Simulation summary

Task: estimate the hybrid DFT (HSE06) result for SnCoF$_{6}$ [R$\bar{3}$].
Answer: maximum local spin moment 2.736 Bohr magnetons

Q: What does AM05 give for a (001)-oriented surface of CuAgF$_{3}$ [Pnma] (5.5 Å film) (remark: doubtful)?
A: The maximum local spin moment is 0.000 Bohr magnetons.

Q: What does DFT (r2SCAN) give for MnVCa$_{2}$O$_{7}$ [Cm]?
A: The maximum local spin moment is 1.507 Bohr magnetons.

Task: estimate the v2-sregTM result for HgCuF$_{5}$ [P$\bar{1}$].
Answer: maximum local spin moment 1.011 Bohr magnetons

Task: estimate the HSE03 result for a (010)-oriented surface of VZrS$_{4}$ [Pc] (18.1 Å film).
Answer: maximum local spin moment 1.774 Bohr magnetons

Task: estimate the PBEsol+U result for a (001)-oriented surface of TaTiO$_{4}$ [P2/c] (5.0 Å film).
Answer: maximum local spin moment 0.540 Bohr magnetons

Q: What does DFT (r2SCAN) give for BaLa2MnS5 [I4/mcm] (remark: not the ground state)?
A: The maximum local spin moment is 4.115 Bohr magnetons.
Experiment gives BaLa2MnS5 (I4/mcm) an ordered moment of 4.21 μB (for Mn, 7 K, powder neutron diffraction).

Q: What does HISS give for a (110)-oriented surface of NbRuO$_{4}$ [I4$_{1}$md] (4.8 Å film)?
A: The maximum local spin moment is 0.740 Bohr magnetons.

Q: What does r2SCAN+rVV10 give for a nanosheet of VOBr$_{2}$ [Immm] (2 layers)?
A: The maximum local spin moment is 0.905 Bohr magnetons.

Task: estimate the hybrid DFT (HSE06) result for a (100)-oriented surface of orthorhombic CoEuO$_{3}$ (10.6 Å film).
Answer: maximum local spin moment 6.014 Bohr magnetons

Task: estimate the DFT-PBEsol result for a (100)-oriented surface of U$_{3}$O$_{8}$ [Cmmm] (3.5 Å film).
Answer: maximum local spin moment 0.649 Bohr magnetons

Task: estimate the DFT-PBEsol result for Al$_{\mathrm{i}}^{×}$ in AlGa$_{6}$YN$_{8}$ [P$\bar{4}$2m] (32-atom cell).
Answer: maximum local spin moment 0.160 Bohr magnetons

Task: estimate the hybrid DFT (HSE06) result for a (0001)-oriented surface of CrMgO$_{3}$ [R$\bar{3}$] (9.1 Å film).
Answer: maximum local spin moment 1.946 Bohr magnetons

Q: What does DFT (LDA) give for Mo$_{\mathrm{Al}}$ (6-fold site) in theta-Al$_{2}$O$_{3}$ (1 in 12) (remark: doubtful: differences from other cells or methods may come from unequal k-meshes, smearings or other settings)?
A: The maximum local spin moment is 2.849 Bohr magnetons.

Task: estimate the HISS result for a (11$\bar{2}$0)-oriented surface of PdFeLa$_{2}$O$_{6}$ [R$\bar{3}$] (11.3 Å film) (remark: not the ground state).
Answer: maximum local spin moment 4.046 Bohr magnetons

Task: estimate the DFT-PBEsol result for VRbBr$_{3}$ [P6$_{3}$/mmc].
Answer: maximum local spin moment 2.590 Bohr magnetons
Experimentally, VRbBr3 (P63/mmc) has an ordered moment of 1.53 μB (for V, neutron diffraction).